Calculated properties

ScAl5N6 (P3m1) | GGA-PBEsol | elastic-constant Debye temperature T$_{D}$: 768.1 K
orthorhombic TiNb$_{2}$HfO$_{8}$ (Cmm2) | LAK (remark: doubtful: it includes the strain energy of another functional's geometry) | ΔH$_{f}$: -3.14 eV atom⁻¹
B32 CdLi | LDA | atomic volume: 16.9 Å³/atom
orthorhombic GeS (Pnma) | rev-vdW-DF2 | calculated E$_{g}$: 1.08 eV [observed: band gap 1.65 eV]
MnP-type cobalt arsenide, +1.5% biaxial strain in the (001) plane | GGA-PBE | atomic volume: 13.7 Å³/atom [observed: unstrained CoAs (Pnma): volume 13.52 Å³/atom (diffraction)]
WMo3Te8 (Pmm2), +2% uniaxial strain along [001], other dimensions held | rev-vdW-DF2 | calculated E$_{g}$: 0.70 eV
orthorhombic Sn$_{2}$NiCoCu$_{4}$ (Amm2), -2.4% uniaxial strain along [001] | LDA | DOS within ~0.2 eV of E$_{F}$: 0.567 states/eV per atom | strain energy: 3.606 meV per atom | applied uniaxial stress (σ > 0 for tension): -3.822 GPa
orthorhombic MnTaB$_{4}$ (Pmmm) | GGA-PBE | atomic volume: 8.6 Å³/atom
trigonal NiAgCo (P3m1), -1.5% uniaxial strain along [0001] | MACE-MPA-0 (machine-learned potential) | atomic volume: 13.3 Å³/atom
tetragonal InGeSbTe$_{4}$ (I$\bar{4}$m2), at 4 GPa | GGA-PBE | calculated E$_{g}$: 0.00 eV
tetragonal TiZrLi$_{4}$Si$_{2}$O$_{10}$ (P4mm), -1.2% biaxial strain in the (001) plane | PET-OMat-S (machine-learned potential) | atomic volume: 10.8 Å³/atom
tetragonal lithium nitride hydride (I4$_{1}$/a) | r²SCAN | direction-averaged hole mass m$_{h}$ (harmonic mean): 2.566 mₑ
monoclinic Ni$_{3}$Pt (C2/m), +1% uniaxial strain along [010] | MEAM (force field) | strain energy: 0.870 meV per atom | applied uniaxial stress (σ > 0 for tension): 2.213 GPa
SrHgBr3 (R3c) | vdW-DF-C09 | ΔH$_{f}$: -1.65 eV atom⁻¹
trigonal Tl$_{2}$MgC$_{2}$ (P$\bar{3}$m1) | PET-OMat-S (machine-learned potential) (remark: without LO-TO splitting) | highest-frequency Γ mode without LO–TO splitting: 315 1/cm
B2NP (P-3m1), at 1 GPa | rVV10 | calculated E$_{g}$: 0.00 eV
monoclinic Zn$_{3}$CdO$_{4}$ (Cm), +0.75% biaxial strain in the (001) plane | GGA-PBE | a: 10.97 angstrom | unit cell dimension b: 6.802 angstrom | lattice parameter c: 7.973 angstrom | density: 5.706 g/cm^3 | average nearest-neighbor distance ⟨d$_{NN}$⟩: 2.033 angstrom | minimum distance from Zn to its nearest neighbors: 1.987 angstrom
orthorhombic Zn$_{2}$Mg$_{2}$TeSe$_{3}$ (Fmm2), -1.5% biaxial strain in the (001) plane | GGA-PBE | direction-averaged hole mass m$_{h}$ (harmonic mean): 0.357 mₑ | strain energy: 2.199 meV per atom | average in-plane stress (tensile positive): -0.861 GPa
orthorhombic Al$_{2}$GaAs$_{2}$Sb (Imm2) | MACE-MPA-0+D3(BJ) (machine-learned potential) | G$_{Hill}$: 31.30 GPa | VRH-averaged elastic modulus E: 82.09 GPa
CoSe, sheet | GGA-PBE | DOS within ~0.2 eV of E$_{F}$: 0.887 states/eV per atom | spin polarization around the Fermi energy: 43.69 % | largest atomic spin magnetic moment: 0.413 μ_B
SnGeTe4 (Cmc21), +1.5% biaxial strain in the (010) plane | LDA | DOS within ~0.4 eV of E$_{F}$: 0.430 states/eV per atom
rhombohedral BiCuAsCl (R3m), at 3 GPa | PBE+D3(BJ) | atomic volume: 24.8 Å³/atom
cubic strontium stannate | RPBE (remark: doubtful: it includes the strain energy of another functional's geometry) | ΔH$_{f}$: -1.93 eV atom⁻¹
ZrWO5 (I4mm) | GGA-PBEsol (remark: doubtful) | direction-averaged hole mass m$_{h}$ (harmonic mean): 1.547 mₑ